* LaFe4Sb12 in Im-3: r²SCAN+D3 isotropic shear modulus 67.6 GPa, Young's modulus (isotropic average) 161 GPa, polycrystalline Poisson's ratio ν 0.187, elastic stiffness constant C11 205 GPa, elastic stiffness constant C12 25.8 GPa, elastic stiffness constant C13 25.8 GPa [measured: shear modulus 57 GPa (skutterudite, 298 K, 99% dense), Young's modulus 141 GPa (ultrasound and nanoindentation), Poisson's ratio 0.23 (skutterudite, 298 K, 99% dense)]
* LuSi in Cmcm: r²SCAN0 cell volume per atom 20.0 Å³/atom
* Mg2Pb in Fm-3m: r²SCAN+rVV10 speed of sound for longitudinal waves 4.04 km s⁻¹, transverse acoustic velocity 2.49 km s⁻¹, θD 275 K [measured: Debye temperature 274 K]
* α-CoI2 in P-3m1: PBE+D3 cell volume per atom 26.4 Å³/atom
* K2Mo3O10 in C2/c: r²SCANh ion-clamped dielectric constant 3.04
* brownmillerite Ca2Fe2O5: PBE+U (remark: in its own antiferromagnetic order) net magnetic moment μ 0.00 μ_B/atom
* half-Heusler LiCdP: AM05 E_f -0.45 eV per atom
* celestite (SrSO4): r²SCAN+rVV10 lattice parameter along the a axis 8.318 Å, b-axis length 5.306 Å, unit cell dimension c 6.843 Å [measured: a = 8.36, b = 5.352, c = 6.858 Å (diffraction, on the paper's own axes)]